Computed values

| formula | space group | case | method | remark | result | expt. |
|---|---|---|---|---|---|---|
| ordered Cd0.6Hg0.2Zn0.2S | Cm, #8 | - | Stillinger-Weber (force field) | - | lowest q = 0 optical phonon frequency ν_opt (minus sign if imaginary) 64.96 cm^-1 | - |
| ordered SnCd0.5Zn0.5O2 | P4/mmm, #123 | - | MACE-MPA-0 (machine-learned potential) | - | cell volume per atom 14.7 Å³ per atom | - |
| TiWTa2 | C2/m, #12 | C2/m order with 44% unlike pairs | SCAN | - | density of states within about 0.4 eV of the Fermi energy 1.206 states/eV per atom | - |
| IrCoAl4 | Cmmm, #65 | +0.75% uniaxial strain along [100] | PBEsol | - | lattice constant a 5.458 Å; lattice constant b 8.365 Å; unit-cell edge length c 4.161 Å; crystal density 6.277 g/cm3; mean nearest-neighbor separation 2.476 Å; shortest Ir–neighbor distance in the first coordination shell 2.497 Å | - |
| MoSe2 | - | two-dimensional crystal, on the lattice of MoS2 | PBE | - | E_vac − E_VBM 5.14 eV | - |
| AlBAs2 | R3m, #160 | on the lattice of AlBP2 | HSE06 | - | calculated E_gap 0.78 eV | - |
| ordered Si0.5Ge0.5 | Cm, #8 | +3% biaxial strain in the (001) plane | r²SCAN+rVV10 | - | electron effective mass m* 0.15 m₀ | - |
| Ni | - | no spin | TPSS | doubtful: the average over energy may be far from the value at the Fermi level itself, and can even change the other way | density of states within about 0.4 eV of the Fermi energy 2.159 states/eV per atom | - |
| SnSi7C8 | Cm | +3% shear strain between [001] and [010] | LAK | - | calculated minimum direct band gap 2.418 eV | - |
| PbBi | P4/mmm, #123 | on the lattice of NaBi | optB88-vdW | - | density of states within about 0.2 eV of the Fermi energy 0.497 states/eV per atom | - |
| CdTe5 | Pmna | - | r²SCAN+D4 | - | calculated E_gap 0.00 eV | - |
| Ag4FCl3 | P4/mmm, #123 | +0.5% biaxial strain in the (110) plane | PBE+D3(BJ) | - | electron effective mass m* 0.29 m₀ | - |
| Au10NiPb3O12 | C2, #5 | - | PBE+U | - | magnetic moment 0.08 μB/atom | - |
| KLaCrO3 | C2, #5 | +1.6% biaxial strain in the (001) plane | PBEsol | - | magnetic moment 0.00 μB/atom | - |
| Ta2O5 | Pmmn, #59 | - | r2SCAN | - | formation energy per atom -3.10 eV/atom | Ta2O5 (phase not stated): formation enthalpy -2090 kJ/mol (298 K) |
| YScO3 | R-3c, #167 | - | r²SCANh | - | calculated E_gap 5.33 eV | YScO3 (phase not stated): band gap 5.8 eV (film, co-sputtered on Ge) |
| ordered Sn0.5Ge0.5O2 | F-43m, #216 | - | LAK | doubtful | reciprocal of the direction-averaged inverse hole effective mass 2.641 m₀ | - |
| CdMnO3 | I4/mcm, #140 | - | RPBE | doubtful: it includes the strain energy of another functional's geometry | formation energy per atom -1.30 eV/atom | - |
| AuCu3-type ScIn3 | Pm-3m | - | WC | doubtful | density of states within about 0.2 eV of the Fermi energy 0.516 states/eV per atom; ⟨vF⟩ 5.738 10⁵ m/s | - |
| SrFe2P4O14 | P-1, #2 | - | PBE+U | - | lattice constant a 4.878 Å; lattice constant b 7.175 Å; unit-cell edge length c 8.005 Å | a = 4.795, b = 7.108, c = 7.83 Å (diffraction, on the paper's own axes) |
| Cs2Se | P63/mmc, #194 | - | PBE+D3 | - | formation energy per atom -1.11 eV/atom | - |
| AlHf2NbO8 | Cmm2, #35 | - | PET-OMat-S (machine-learned potential) | without LO-TO splitting | highest-frequency Γ mode without LO–TO splitting 793 cm^-1 | - |
| AuAlSe2 | Pmn21 | -1.2% uniaxial strain along [100] | PBE+D3(BJ) | - | lattice constant a 3.880 Å; lattice constant b 10.89 Å; unit-cell edge length c 4.408 Å; crystal density 6.811 g/cm3; mean nearest-neighbor separation 2.445 Å; shortest Se–neighbor distance in the first coordination shell 2.369 Å | - |
| NaCl-type ZnTe | - | - | LDA | - | density of states within about 0.2 eV of the Fermi energy 0.488 states/eV per atom; ⟨vF⟩ 6.962 10⁵ m/s | - |
| zincblende BP | - | +1.5% uniaxial strain along [111] | GFN1-xTB (tight binding) | - | energy relative to the unstrained structure 2.960 meV per atom; uniaxial tensile stress (negative in compression) 5.246 GPa | - |
| ordered InP0.25As0.75 | R3m, #160 | - | r2SCAN | - | cell volume per atom 27.8 Å³ per atom | - |
| YGaN2 | P3m1, #156 | - | LDA | - | lowest q = 0 optical phonon frequency ν_opt (minus sign if imaginary) 119.2 cm^-1 | - |
| MgB2Cl8 | P-3m1, #164 | - | PBE+D3(BJ) | - | electron effective mass m* 0.74 m₀ | - |
| RuVO4 | P21/c | on the lattice of RuNbO4 | PBEsol | - | density of states within about 0.4 eV of the Fermi energy 0.866 states/eV per atom; spin polarisation of the electronic states near the Fermi level 13.09 %; largest local spin magnetic moment μ_spin 0.800 μ_B | - |
| Pt3IrSi4 | Pm, #6 | - | PBE | - | average distance from the Ir site to its 10 nearest neighbors 2.655 Å | - |
| ordered Hf0.5Zr0.5O2 | P-4m2, #115 | +4.5% shear strain between [001] and [110] | HSE06@PBE | - | calculated E_gap 6.33 eV | - |
| Li2CdSiTe4 | I-4, #82 | +4.5% shear strain between [100] and [001] | PBEsol | - | reciprocal of the direction-averaged inverse hole effective mass 0.408 m₀ | - |